HSE06 predicts that K2YAsO4 (P2/m) has a strong-absorption onset (α = 10 μm⁻¹) of 4.573 eV, a 589 nm reflectivity of 13.91 %, a real part of the complex refractive index at 589 nm of 2.190, an Im(ñ) at 589 nm of 0.000, a real part of the complex refractive index at 193 nm of 2.199 and an Im(ñ) at 193 nm of 0.770.

M08-SO predicts that Pb3CdSe4 (Amm2) (at 2 GPa) has a strong-absorption onset (α = 10 μm⁻¹) of 3.526 eV, a 589 nm reflectivity of 30.04 %, a real part of the complex refractive index at 589 nm of 3.425, a real part of the complex refractive index at 193 nm of 1.796 and an Im(ñ) at 193 nm of 3.066.

MACE-MPA-0 (machine-learned potential) predicts that Y2TaN3O (Immm) has a lowest q = 0 optical phonon frequency ν_opt (minus sign if imaginary) of -161.5 1/cm.

optPBE-vdW gives FeNiAg2 (P4mm) an orbital part of the moment on the most strongly magnetic element of 0.079 Bohr magnetons.

HSEsol predicts that Ag12In3Sn (P4/mmm) has a cell volume per atom of 18 Å^3/atom.

HSE06 predicts that MgCu2SiS4 (I-42m) has a calculated E_g of 3.0 eV. As measured, MgCu2SiS4 (orthorhombic, Pmn21) has a band gap of 3.2 eV.

rev-vdW-DF2 predicts that SbAs3Se6 (P21/m) (+1.6% uniaxial strain along [100]) has a cell volume per atom of 25 Å^3/atom.

HISS predicts that Nb2Ru3Mo4 (P-3m1) has a N(E) within ~0.2 eV of E_F of 0.557 states/eV per atom.

r2SCAN+D3(BJ) gives V2Sn3Se10 (P-3m1) (at 2 GPa) a net magnetization of 0.2 μ_B/atom.

MACE-MPA-0 (machine-learned potential) predicts that HfTi2Pt (Ama2) (remark: without LO-TO splitting) has a top zone-centre optical mode of 251 1/cm.

PBEsol predicts that LaSn2BiO6 (R-3) has a CBM effective mass of 0.99 m_0.

HSE06 predicts that Al2SnSe (I-42d) has a calculated E_g of 1.6 eV.

MS-B86bl gives Cs2LiMnH6 (P-3m1) a largest single-site spin moment (m_max) of 2.022 Bohr magnetons.

vdW-DF-C09 gives CrFCl2 (Immm) a net magnetization of 0.8 μ_B/atom.

OFR2 gives ordered NbAl0.5Ga0.5 (P2/c) a calculated E_g of 0.0 eV.

MACE-MPA-0 (machine-learned potential) gives UAs (P63/mmc) a formation energy from the elements of -0.3 eV/atom. When UAs (Fm-3m) is measured, the formation enthalpy is -234.3 kJ/mol (298.15 K, National Bureau of Standards selected thermochemical value).

PET-MAD-S 1.6 (machine-learned potential) gives SrMoS3 (Pm-3m) a bulk modulus B_0 of 87 GPa.

optPBE-vdW gives Au2ZnIn3 (Pn-3m) a bulk modulus B_0 of 48 GPa.

PBEsol gives Pd2Pt4Ge3 (Amm2) (+2% strain applied along the [010] axis) a N(E) within ~0.2 eV of E_F of 0.223 states/eV per atom, a strain-induced change in total energy of 1.503 meV/atom and a stress along the uniaxial loading direction (positive for tension) of 1.545 GPa.

r2SCAN gives Sr2Cu3O5 (Cmmm) (-1.6% strain applied along the [100] axis) a N(E) within ~0.2 eV of E_F of 0.304 states/eV per atom, a strain-induced change in total energy of 2.108 meV/atom and a stress along the uniaxial loading direction (positive for tension) of -3.138 GPa.

SevenNet-0 (machine-learned potential) predicts that HgMgSeTe (P3m1) has a cell volume per atom of 32 Å^3/atom.

PBEsol gives Li6TaBiO8 (Fmm2) (-3% uniaxial deformation along [010], cell otherwise fixed) a strain-induced change in total energy of 4.953 meV/atom and a stress along the uniaxial loading direction (positive for tension) of -5.606 GPa.

HSE06 predicts that In2Al4PSb5 (P3m1) has a calculated E_g of 0.3 eV.

PET-OMAD-S (machine-learned potential) predicts that CsAgCdS2 (P2/c) has a cell volume per atom of 27 Å^3/atom.

HSE06 predicts that CsBrI6 (R-3m) has a strong-absorption onset (α = 10 μm⁻¹) of 2.268 eV, a 589 nm reflectivity of 28.05 %, a real part of the complex refractive index at 589 nm of 3.248, a real part of the complex refractive index at 193 nm of 2.453 and an Im(ñ) at 193 nm of 0.318.

r2SCANh gives SC16 GaAs (+2.4% biaxial strain parallel to (001)) a strain-induced change in total energy of 11.07 meV/atom and a mean in-plane normal stress in the tension-positive convention of 3.435 GPa.

LDA predicts that PbHgZn2Te4 (P3m1) has a CBM effective mass of 0.40 m_0.

SevenNet-0 (machine-learned potential) gives Mn2AlB2 MAB phase (+2.4% biaxial strain parallel to (100)) a cell volume per atom of 9 Å^3/atom. Experimentally, unstrained Mn2AlB2 (Cmmm) has a volume of 9.35 Å³/atom (diffraction).

MVS predicts that Pd3C (R-3c) has a N(E) within ~0.2 eV of E_F of 0.398 states/eV per atom.

PBEsol gives HfTi3Se8 (C2/m) (at 2 GPa) a cell volume per atom of 21 Å^3/atom.

r2SCAN gives Nb2TaMo (Fm-3m) a lowest q = 0 optical phonon frequency ν_opt (minus sign if imaginary) of 166.7 1/cm.

HSE06 gives Cr2TiW2N5 (P3m1) (+2% biaxial strain in the (0001) plane) (remark: doubtful: a reported test of magnetic order or of stability may not show what is said of it) a net magnetization of 0.4 μ_B/atom.